formula  symmetry  theory  result  expt.
La1 O4 Sr1 V1  No. 5  r²SCAN+U  maximum magnetic moment on an individual atom 1.43 μB; saturation magnetization 0.00 T; FM stabilisation energy against the most favourable competing order -17 meV per magnetic atom  -
Li5N2H2(NH2)  P1  PBE  calculated density 1.37 g/cm³; signed distance to the hull of all other phases (positive above) 28 meV/atom; cohesion energy 3.22 eV per atom  -
Au1 I1 Te2  No. 51  r²SCAN+rVV10  volume per atom 31 Å^3/atom  volume 30.24 Å³/atom (diffraction)
RbMgCuC4  I-4m2  r²SCAN  formation enthalpy 0.6 eV per atom  -
B4 Mg1  No. 74  r²SCAN  calculated density 2.64 g/cm³; signed distance to the hull of all other phases (positive above) 359 meV/atom; cohesion energy 5.11 eV per atom; density of states at the Fermi level 0.17 per eV per atom  B4 Mg1 (Pnma): density 2.495 g/cm³ (pycnometry)
Ca1 Te6 Th1 Y2  No. 43  r²SCAN+rVV10  formation enthalpy -1.6 eV per atom  -
monoclinic KClO3  -  DD-r²SCANH  calculated energy gap 10.1 eV  band gap 8.0 eV (reflection and photoemission yield spectra)
F6 Li2 Zr1  No. 148  HSE06+D3  magnetic moment per atom 0.0 μ_B/atom  -